We ran DFT-PBEsol on a (001) thin film of indium (about 7 Å thick, with Fe for the outermost In) and found that its nearest-neighbor distance averaged over all atoms is 2.614 Å, its vertical distance between the top and bottom atoms is 3.621 Å and its distance from a substituted site to the nearest host atom in the film is 2.614 Å.
We ran PET-OMAD-S (machine-learned potential) on Pb1 S2 Ta1 (P6₃/mmc) and found that its volume is 21 A^3/atom.
We ran DFT (LDA) on Bi2Sb2STe4Se (Cm) (remark: doubtful: it includes the strain energy of another functional's geometry) and found that its mixing energy relative to Bi₂Sb₂STe₅ and Bi₂Sb₂SSe₅ in the C2/m structure is -1.156 meV/atom.
When the (001) surface plane of yttrium niobate (P2/c) (7.9 Å film) is calculated with PW91 (remark: doubtful: it includes the strain energy of another functional's geometry), the surface energy σ is 0.8 J m-2.
When Fe6Co6PtNi (P4mm) is calculated with DFT-r2SCAN, the near-Fermi-level density of states (DOS, window half-width ≈ 0.4 eV) is 0.545 states/eV per atom, the spin polarization around the Fermi energy is -51.95 % and the largest local magnetic moment (spin contribution) is 3.107 Bohr magnetons.
When Ge4STe3 (Pm) is calculated with HSE06@PBE, the calculated E_gap is 0.6 eV.
When Cu3 Nb1 S1 Se3 (R3m) is calculated with DFT-r2SCAN, the calculated largest gap near EF is 1.567 eV and the calculated energy separation between the highest filled and lowest empty states is 1.567 eV.
When As substituting for Ge (next to 1 Si and 3 Sn) in Sn2SiGe3 (P3m1) (1 in 12) is calculated with DFT-PBEsol, the substitutional energy is 0.2 eV.
When the (101̄0) surface plane of Ca1 Ni2 Si1 (P6₃/mmc) (6.8 Å film) is calculated with DFT-PBE, the near-Fermi-level density of states (DOS, window half-width ≈ 0.2 eV) is 0.723 states/eV per atom.
We ran DFT-PBEsol on Ti3Ni (Pm-3m) and found that its near-Fermi-level density of states (DOS, window half-width ≈ 0.4 eV) is 1.577 states/eV per atom.
Measurements on Al2O3 (amorphous) find an electron affinity of 3 eV. We ran DFT-PBE on the (11-20) surface of Al2O3 (R-3) (7.2 Å film) and found that its electron affinity (EA) is 3.6 eV.
We ran DFT (LDA) on Cs3KAg2SbBi (Pm) and found that its electron effective mass m* is 0.20 mₑ.
When the (112̄0) surface plane of Al2 N1 P1 (P3m1) (5.2 Å film) is calculated with DFT-PBE, the IP is 5.4 eV.
When a 2D form of α-platinum dioxide (P3̄m1) (4 layers) is calculated with rev-vdW-DF2, the hole effective mass mh* harmonically averaged over directions is 1.910 mₑ.
We ran MACE-MPA-0 (machine-learned potential) on the (112̄0) surface plane of Al1 As3 Ga1 In1 (P3m1) (6.2 Å film) and found that its surface energy σ is 0.5 J m-2.
When the (110) surface plane of Cd1 Mg1 Te2 (I4̄2d) (9.1 Å film) is calculated with DFT-PBEsol, the IP is 5.6 eV.
When As_S (site 4 of 4) in Hf1 S4 Sn1 (P3m1) (25% As) is calculated with DFT (LDA), the calculated energy separation between the highest filled and lowest empty states is 0.000 eV.
When the (11-20) surface of MgCd2ZnS4 (P3m1) (8.0 Å film) is calculated with HSE06@PBE, the calculated lowest direct bandgap is 3.276 eV.
When Al2 C4 Mo3 Ti3 (P3m1) is calculated with DFT-r2SCAN, the near-Fermi-level density of states (DOS, window half-width ≈ 0.4 eV) is 0.406 states/eV per atom.
We ran PW91 on the (0001) surface plane of Mo1 W4 (R3̄m) (4.6 Å film) (remark: doubtful: it includes the strain energy of another functional's geometry) and found that its surface energy σ is 3.4 J m-2.
We ran SevenNet-l3i5 (machine-learned potential) on Hf1 Si1 Ta1 (Fmmm) (remark: without LO-TO splitting) and found that its highest phonon wavenumber at q = 0 (without LO–TO splitting) is 354 cm-1.
As measured, InSe (R3m) has a formation enthalpy of -118 kJ/mol (rhombohedral, 298 K). When rhombohedral indium monoselenide is calculated with PBE+D3 (remark: doubtful: it includes the strain energy of another functional's geometry), the heat of formation is -0.5 eV/atom.
When S4 V1 Zr1 (P6̄m2) (under +1% of biaxial strain in the (0001) plane) is calculated with DFT (LDA), the near-Fermi-level density of states (DOS, window half-width ≈ 0.4 eV) is 0.504 states/eV per atom, the spin polarization around the Fermi energy is -12.57 % and the largest local magnetic moment (spin contribution) is 0.619 Bohr magnetons.
We ran DFT-PBEsol on In substituting for Sn (next to 6 S) in TiSn3S7Se (Cm) (1 in 6) and found that its substitutional energy is 0.5 eV.
When MgGeN2 (Pna21) is measured, the band gap is 4.28 eV (film, optical transmittance). We ran PBE+D3(BJ) on the (11-20) surface of MgGeN2 (P3m1) (6.5 Å film) and found that its calculated E_gap is 1.0 eV.
We ran vdW-DF-C09 on Cd_In in a sheet of Ga1 In1 Se2 (1 in 9) (remark: doubtful: a missing or small moment may come from starting with too little spin, or none) and found that its net μ_spin per cell is 0.000 Bohr magnetons and its largest local magnetic moment (spin contribution) is 0.000 Bohr magnetons.
We ran DFT-PBEsol on the (010) surface plane of Ag1 F4 H2 Na1 (C2/m) (8.8 Å film) and found that its surface energy σ is 0.2 J m-2.
We ran DFT-PBE on the (001) surface plane of NaCl-type yttrium antimonide (18.3 Å film) and found that its near-Fermi-level density of states (DOS, window half-width ≈ 0.2 eV) is 0.120 states/eV per atom.
We ran DFT-PBEsol on the (100) surface plane of Ba1 Ni1 S2 (P4/nmm) (6.5 Å film) and found that its nearest-neighbor distance averaged over all atoms is 2.427 Å, its film thickness t from the outermost nuclear positions is 4.430 Å and its shortest nearest-neighbor distance is 2.174 Å.
When Al1 In1 P2 (Cm) is calculated with DFT-PBE, the volume is 23 A^3/atom.
We ran DFT-r2SCAN on the (110) surface plane of B2 rhodium aluminide (4.2 Å film) and found that its electron work function is 4.8 eV.
We ran DFT-PBEsol on the (110) surface plane of Ge1 O4 Si1 (C222₁) (5.0 Å film) and found that its electron affinity (EA) is 4.2 eV.